Calculated properties

Within r2SCAN+rVV10, trigonal SnTiZrS₆ (No. 156) ([112̄0] axis strained uniaxially by +2%) is found to have a calculated band gap Eg of 0.63 eV.

Within Stillinger-Weber (force field), tetragonal Zn₂Hg₃Te₅ (No. 119) ([001] axis strained uniaxially by -1.2%) (remark: without LO-TO splitting) is found to have an ω_max(Γ) of 259 cm-1.

rhombohedral CuNiIrBa (No. 160) was studied in MACE-MPA-0 (machine-learned potential) (remark: without LO-TO splitting), where its ω_max(Γ) equals 227 cm-1.

SrH2Se2 (C2/m) was studied in HSE06+D3(BJ), where its highest phonon frequency at q = 0 for the cell used in the calculation equals 2438 cm-1.

rhombohedral Al₃GaAsSb₃ (No. 160) was studied in GW (G0W0 from r2SCAN), where its calculated band gap Eg equals 1.09 eV.

orthorhombic AlWO₄ (No. 65) (+3.6% (010) biaxial strain, out-of-plane dimension fixed) was studied in PBEsol (remark: doubtful), where its lowest optical phonon frequency at Γ (imaginary shown as negative) equals 79.98 cm-1.

Within rev-vdW-DF2, LaScPd2 (P4/mmm) (remark: doubtful: it includes the strain energy of another functional's geometry) is found to have a formation energy per atom of -0.81 eV per atom.

Within PBEsol, monoclinic TlHg₂LiTe₂Se₂ (No. 5) (remark: without LO-TO splitting) is found to have an ω_max(Γ) of 369 cm-1.

Within SevenNet-0 (machine-learned potential), AgIF6 (Fm-3m) is found to have a formation energy per atom of -1.40 eV per atom.

cubic AuPt₆Sb (No. 225) was studied in LDA, where its atomic volume equals 15.7 Å³ per atom.

tetragonal TlCsSe (No. 129) was studied in r2SCAN (remark: doubtful), where its mh* (harmonic average over directions) equals 1.453 m_e.

Within LDA, La3YIn4O12 (Pm) (remark: doubtful: it includes the strain energy of another functional's geometry) is found to have a formation energy per atom of -2.77 eV per atom.

trigonal Al₄GaInP₆ (No. 156) (-3% (0001) biaxial strain, out-of-plane dimension fixed) was studied in PBEsol (remark: without LO-TO splitting), where its ω_max(Γ) equals 498 cm-1.

rock-salt CdS (-1% isotropic strain within the (110) plane) was studied in HISS, where its calculated Eg (direct) equals 3.485 eV, its strain energy Es equals 1.889 meV/atom and its average in-plane stress (tensile positive) equals -1.522 GPa. Experimentally, unstrained CdS (wurtzite, P63mc) has a band gap of 2.45 eV.

Within v2-sregTM, cubic Cr₄NbHf (No. 216) (+3% (110) biaxial strain, out-of-plane dimension fixed) is found to have a N(E) within ~0.2 eV of EF of 0.649 states/eV per atom.

Within PET-OMAD-S (machine-learned potential), LaTi2Si2C (P4/mmm) is found to have a bulk modulus of 122 GPa.

Within vdW-DF3-opt2, tetragonal Li₂ClBr (No. 115) (at 0.5 GPa) is found to have a calculated band gap Eg of 5.12 eV.

rhombohedral Al₂In₃P₄As (No. 160) was studied in r2SCAN, where its lowest optical phonon frequency at Γ (imaginary shown as negative) equals 43.20 cm-1, its direction-averaged lattice contribution to the thermal conductivity at 300 K equals 28.24 W m⁻¹ K⁻¹, its lattice thermal conductivity κ⊥ (normal to c) at 300 K equals 33.70 W m⁻¹ K⁻¹, its lattice thermal conductivity in the c direction at 300 K equals 17.31 W m⁻¹ K⁻¹ and its mean phonon thermal conductivity κph at 300 K, excluding phonon-isotope scattering equals 28.33 W m⁻¹ K⁻¹.

Within r2SCAN, MgGeN2 (P3m1) is found to have an average electron effective mass of 0.16 m_e.

monoclinic CdZnMgSe₃ (No. 4) was studied in PBEsol, where its average distance between Zn and its 4 nearest neighbours equals 2.444 Å and its average distance between Cd and its 4 nearest neighbours equals 2.634 Å.

Within rVV10, Ir4S3OCl4 (P3m1) is found to have an atomic volume of 19.1 Å³ per atom.

Within LDA, tetragonal TaTlNa₂Se₄ (No. 121) is found to have an atomic volume of 25.2 Å³ per atom.

Within TPSS, triclinic PbSnBeMgP₂As₂ (No. 1) is found to have a formation energy per atom of -0.17 eV per atom.

Within r2SCAN, tetragonal Bi₂O₂Se (No. 139) (at 10 GPa) is found to have an atomic volume of 17.0 Å³ per atom. Experiment gives Bi2O2Se (I4/mmm) at ambient pressure a volume of 18.49 Å³/atom (diffraction).

tetragonal SnAlCuSe₄ (No. 82) (+2% isotropic strain within the (001) plane) was studied in LDA, where its calculated Eg (direct) equals 0.451 eV.

orthorhombic TiSc₂N₃ (No. 71) (keeping the Sc₂ZrN₃ lattice) was studied in r2SCAN, where its lowest optical phonon frequency at Γ (imaginary shown as negative) equals 130.3 cm-1.

Within r2SCAN+rVV10+SOC, triclinic TiHfPb₂Se₆ (No. 2) is found to have an atomic volume of 26.5 Å³ per atom.

Within HSE06, trigonal Al₃InP₄ (No. 156) is found to have a calculated band gap Eg of 2.16 eV.

Within PBEsol, orthorhombic Cd₂Mg₂CsAs₃ (No. 47) is found to have a bulk modulus of 30 GPa.

Within PBEsol, Mg2SiGeAs4 (I-4) (remark: doubtful) is found to have a static k value of 13.5.

tetragonal MgCdCs₂I₂Br₄ (No. 139) was studied in HSE06, where its calculated Eg (direct) equals 2.173 eV and its mh* (harmonic average over directions) equals 0.943 m_e.

trigonal Be₂LiNaP₂ (No. 164) was studied in PET-OMAD-S (machine-learned potential), where its atomic volume equals 15.2 Å³ per atom.